Simulation summary

formula  symmetry  case  theory  remark  result  measured
BiTe  P4/mmm  -  PBEsol  -  ΔE_f -0.07 eV/atom  BiTe (P-3m1): formation enthalpy -34 kJ/mol (298 K, EMF of concentration cells)
In3GaAsSb3  R3m  -1.6% biaxial strain in the (10-10) plane  PET-OMat-S (machine-learned potential)  -  strain-induced change in total energy 4.132 meV/atom; average in-plane stress (tensile positive) -1.264 GPa  -
monoclinic Fe4PtCo3  C2/m, no. 12  -  PBEsol+DMFT  -  largest screened d-shell local moment in the paramagnetic phase 1.956 μB; maximum equal-time d-shell moment 2.462 μB; ratio of the quasiparticle effective mass to the band mass 3.525  -
UFe4Si4  I4/m  +1.2% biaxial strain in the (001) plane  MS0  not the ground state  magnetic moment 0.25 μB per atom  -
W3Co3Al2  R32  -  r2SCAN  -  theoretical band-gap energy 0.00 eV  -
triclinic Sb4As2SeS2  P1, no. 1  Cm ordering  HSE06  -  theoretical band-gap energy 0.00 eV  -
trigonal MnFe2Co4Pd2  P3m1, no. 156  -  HSE06  -  DOS near E_F (about ±0.2 eV) 0.366 states/eV per atom; spin polarization around the Fermi energy -42.36 %; maximum site-projected spin moment 3.602 μB  -
IrTi7  Fm-3m  -  rMS-RPBEl  doubtful: the average over energy may be far from the value at the Fermi level itself, and can even change the other way  DOS near E_F (about ±0.2 eV) 1.811 states/eV per atom  -